{"formula": "LiZnGe", "sg": "F-43m", "xc": "DFT-PBEsol", "volume per atom [Å^3/atom]": 15.9, "measured": "LiZnGe (P-6m2): volume = 16.49 Å³/atom (diffraction)"}
{"formula": "YSi2NbO8", "sg": "I-4m2", "xc": "PET-OMat-S (machine-learned potential)", "volume per atom [Å^3/atom]": 11.4}
{"formula": "ordered Hf0.5Ti0.5GeC2", "sg": "P3m1", "xc": "PET-MAD-S 1.6+D3(BJ) (machine-learned potential)", "volume per atom [Å^3/atom]": 13.2}
{"formula": "Ta2WMo3", "sg": "P4/mmm", "xc": "DFT-PBEsol", "volume per atom [Å^3/atom]": 16.1}